DFT results

MoPt2-type VNi2
functional: PBEsol
DOS near EF (about ±0.2 eV): 0.856 states/eV per atom
Fermi-surface average of vF: 3.492 10⁵ m/s

Ta4RhAl (space group I422)
functional: PBEsol
lowest zone-center optical phonon frequency (negative if imaginary): 66.57 cm^-1

Ru2IrCo3Ni2 (space group Pmmm, orthorhombic), +1.5% (001) biaxial strain
functional: PET-OMat-S (machine-learned potential)
V/N: 12 Å³/atom

Ni3Ag6Sn2Bi (space group P3m1)
functional: r2SCAN
calculated E_gap: 0.0 eV

hcp Cu (space group P63/mmc), +1.5% biaxial strain in the (0001) plane
functional: WC
calculated E_gap: 0.0 eV
experimental value: unstrained Cu (Fm-3m): band gap = 0 eV (a metal, no gap)

NbS2H (space group R3m, rhombohedral)
functional: rVV10
bulk elastic modulus: 58 GPa

Pt2Ag3 (space group I4/mmm, tetragonal)
functional: mBEEF
DOS near EF (about ±0.2 eV): 0.446 states/eV per atom

MgAuBi (space group P63/mmc, hexagonal)
functional: PET-OMAD-S (machine-learned potential)
V/N: 22 Å³/atom

Ni2Ge (space group P-62m, hexagonal), lattice parameters set to Pt2Ge values
functional: r2SCAN
DOS near EF (about ±0.2 eV): 0.470 states/eV per atom

BI3 (space group P63/m, hexagonal)
functional: rev-vdW-DF2
calculated direct band gap: 2.750 eV

Ba2RuMgN (space group P4/mmm, tetragonal)
functional: PBEsol
bulk elastic modulus: 56 GPa

PdCo2PtGe2 (space group Amm2, orthorhombic), at p = 3 GPa
functional: MACE-MPA-0 (machine-learned potential)
V/N: 14 Å³/atom

CoPt2Ni8 (space group C2/m, monoclinic), +1% (010) biaxial strain
functional: HSE06
DOS near EF (about ±0.4 eV): 0.341 states/eV per atom
spin polarisation of the electronic states near the Fermi level: -36.31 %
largest atomic spin magnetic moment: 2.168 μ_B

HfNi6Ge6 (space group P6/mmm), -0.75% biaxial strain in the (0001) plane
functional: HSE06
DOS near EF (about ±0.4 eV): 0.390 states/eV per atom
strain energy per atom: 1.573 meV/atom
average of the two in-plane principal stresses (tension taken as positive): -2.394 GPa

Cd4Mn6TeS3Se6 (space group Pm, monoclinic), magnetic moments reversed on every other (010) plane
functional: r2SCAN
volumetric mass density: 4.707 g/cm³
mean nearest-neighbor separation: 2.510 Å

Mo2WN (space group P63/mmc, hexagonal)
functional: r2SCAN
volumetric mass density: 12.28 g/cm³
mean nearest-neighbor separation: 2.309 Å
unit-cell parameter a: 2.839 Å
cell length c: 15.10 Å
mean bond length between the W site and its 12 nearest neighbours: 2.877 Å